Computed values

## BaNiCu2 (R-3m, No. 166)
PET-OMat-S (machine-learned potential) results
mean atomic volume: 21.1 Å3/atom

## Nb2Mo5W (Immm)
r2SCAN results
mean atomic volume: 16.2 Å3/atom

## V5WRu4 (P4/mmm, No. 123)
r2SCAN results
mean atomic volume: 13.6 Å3/atom

## anti-NiAs-type RhB
PBEsol results
mean atomic volume: 10.0 Å3/atom

## tetragonal KN3
WC results
mean atomic volume: 16.3 Å3/atom
lab value: volume 16.62 Å³/atom (diffraction)

## HfCu2Ni (Pmn21, No. 31)
r2SCAN results
mean atomic volume: 13.4 Å3/atom

## BaSrPbF6 (Imm2)
r2SCAN results
mean atomic volume: 17.7 Å3/atom

## Co2Cu5 (Immm, No. 71)
PET-OMat-S (machine-learned potential) results
mean atomic volume: 11.5 Å3/atom

## Sn4P7N (R3, No. 146)
MACE-MPA-0 (machine-learned potential) results
mean atomic volume: 20.4 Å3/atom

## ordered In0.5Ga0.5Bi (I-42d, No. 122)
r2SCAN results
mean atomic volume: 35.2 Å3/atom

## Mg3Hg2SeTe4 (Cm, No. 8)
HSE06 results
mean atomic volume: 32.9 Å3/atom

## Sn2TiTe2Se4 (C2/m, No. 12)
rev-vdW-DF2 results
mean atomic volume: 26.8 Å3/atom

## Cs2Cu2CrTe4 (C2/m, No. 12)
HSE12s results
mean atomic volume: 30.8 Å3/atom

## 9R Cu
PET-OMat-S (machine-learned potential) results
mean atomic volume: 11.8 Å3/atom
lab value: Cu (Fm-3m): volume 11.81 Å³/atom (diffraction)

## MgCu2Se2 (R-3m, No. 166)
PBEsol results
mean atomic volume: 17.6 Å3/atom

## Hf2WAl2Ga (C2/m, No. 12)
HISS results
mean atomic volume: 17.2 Å3/atom

## IrAu2Zn5 (Fmmm, No. 69)
PBEsol results
mean atomic volume: 14.4 Å3/atom

## PbS (P63/mmc, No. 194)
PET-MAD-S 1.6 (machine-learned potential) results
mean atomic volume: 27.1 Å3/atom
lab value: PbS (Fm-3m): volume 25.98 Å³/atom (200 K, diffraction)

## Pd3Zn2O8 (C2/m, No. 12)
HSE06 results
mean atomic volume: 11.2 Å3/atom

## RuIrS4 (P21/c)
PBEsol results
mean atomic volume: 14.8 Å3/atom

## ordered Ge0.4Si0.6 (C2/c, No. 15)
HSE06 results
mean atomic volume: 21.0 Å3/atom

## ordered Hf0.75Ti0.25S2 (R-3m, No. 166)
r2SCAN results
mean atomic volume: 22.2 Å3/atom

## K2HOBr (P21/m, No. 11)
r2SCAN results
mean atomic volume: 22.9 Å3/atom

## Y2PdAuAl4 (Amm2, No. 38)
PBEsol results
mean atomic volume: 18.7 Å3/atom